Calculated properties

Tl3SbS3 in R3m, under +4.5% shear between [0001] and [1-100] by r2SCAN meta-GGA => hole eff. mass (directional harmonic avg.) 0.377 m_0; vs experiment: unstrained Tl3SbS3 (R3m): hole mass 0.88 m_e (heavy holes, 10 K, from exciton line shapes in wavelength-modulated reflection)
MgCdSSe in P3m1, +2.4% biaxial strain in the (10-10) plane, other dimensions held by PET-OMAD-S (machine-learned potential) => energy relative to the unstrained structure 10.06 meV per atom, half-trace of the in-plane stress tensor (compression negative) 2.533 GPa
ordered Co2Si0.25Ge0.75 in Imm2, 16 GPa by DFT (PBEsol) => unit-cell parameter a 3.854 angstrom, lattice parameter b 9.587 angstrom, cell length c 6.674 angstrom, ρ 9.663 g/cm3, ⟨d_NN⟩ 2.272 angstrom, distance from germanium to the closest atom in its first coordination shell 2.225 angstrom
hexagonal WO3 in P6/mmm, +3% uniaxial strain along [1-100], other dimensions held by RPBE => computed E_g 0.53 eV; vs experiment: WO3 (P6/mmm): band gap 2.81 eV (nanostructure, UV-vis diffuse reflectance)
CsBaBr3 in Pnma by HSE06@PBE => computed min. direct gap 5.632 eV
WSSe, sheet, +4% uniaxial strain along a shortest lattice vector, other dimensions held by r2SCAN meta-GGA => electron affinity (EA) 4.15 eV
Ga3AlP3As in Cm, -1.5% biaxial strain in the (010) plane by GFN1-xTB (tight binding) => energy relative to the unstrained structure 4.264 meV per atom, half-trace of the in-plane stress tensor (compression negative) -2.082 GPa
Sn2ZrTiO6 in Pmm2, -3% uniaxial strain along [010] by GLLB-SC => computed min. direct gap 2.874 eV